Simulation summary

| Compound | Symmetry | Theory | Remark | Result | measured |
|---|---|---|---|---|---|
| rhodium monoarsenide | No. 194 | HISS | - | cell volume per atom 16 Å3/atom | RhAs (Pnma): volume 15.09 Å³/atom (diffraction) |
| Ta3NbW2 | P4/mmm | HSE06 hybrid DFT | without LO-TO splitting | top zone-centre optical mode 207 cm^-1 | - |